Computed values

With r2SCAN+rVV10, we obtain for a sheet of Sn2S3 (space group P21/m) (1 layer) an electron affinity of 4.61 eV. Experiment gives Sn2S3 (Pnma) an electron affinity of 3.56 eV (single crystal, 300 K, XPS and IPES). Calculations on a (110)-oriented AsIn2Sb surface (space group Pmc21, orthorhombic) (3.9-Å-thick slab) with HSE06 yield an electron affinity of 3.43 eV. Calculations on a sheet of SnSe (space group P21/m) (2 layers) with EV93 (remark: doubtful: the cells may differ in a second way, such as a distortion that only some of them made, so their differences needn't come from the stated change) yield an electron affinity of 2.87 eV. In experiments on SnSe (orthorhombic (GeS-type, Pnma)), the electron affinity is 4.03 eV ((100) face, photoemission plus optical absorption). Calculations on a 2D sheet of Ge2SSb4Te7 (space group Pm, monoclinic) (1L) with rVV10 (remark: doubtful) yield an electron affinity of 5.27 eV. With HISS, we obtain for P substituting for Si in a sheet of SiC (4.17% P) an electron affinity of 2.24 eV. With TASK, we obtain for a (110)-oriented AsGa2P surface (space group Pca21, orthorhombic) (9.6-Å-thick slab) an electron affinity of 3.87 eV. Calculations on a (010)-oriented AsBi2La4N2 surface (space group C2/m, monoclinic) (8.3-Å-thick slab) with BEEF-vdW yield an electron affinity of 3.09 eV. With r2SCAN+rVV10, we obtain for a sheet of CdCl2-type CoCl2 (space group R-3m) (2 layers) an electron affinity of 5.40 eV. Calculations on a (11-20)-oriented AsB3P2 surface (space group P3m1, trigonal) (6.5-Å-thick slab) with SCAN+rVV10 yield an electron affinity of 5.02 eV. Calculations on a (100)-oriented I5KNa4 surface (space group I4/mmm, tetragonal) (9.3-Å-thick slab) with HSE06 yield an electron affinity of 1.99 eV. Calculations on the (100) surface of CsBr2 (space group I4/mmm) (12.2 Å film) with HLE17 yield an electron affinity of 5.03 eV. Calculations on a (100)-oriented orthorhombic perovskite AlO3Sc surface (5.2-Å-thick slab) with HSE06 yield an electron affinity of 2.28 eV.